Within DFT-PBEsol, La2PtAuAl6 [Cm] is found to have a volume of 20 Å³/atom.

Within MACE-MPA-0+D3(BJ) (machine-learned potential), Sb2S3 [C2/m] (biaxially strained by +3% in the (001) plane) is found to have a volume of 25 Å³/atom. Measurements on unstrained Sb2S3 (Pnma) find a volume of 24.37 Å³/atom (diffraction).

Within DFT-PBEsol, Ga4As3P [Cm] (biaxially strained by -3% in the (001) plane) is found to have a volume of 21 Å³/atom.

Within DFT-PBE, MgCd2Co3O6 [P3m1] is found to have a volume of 13 Å³/atom.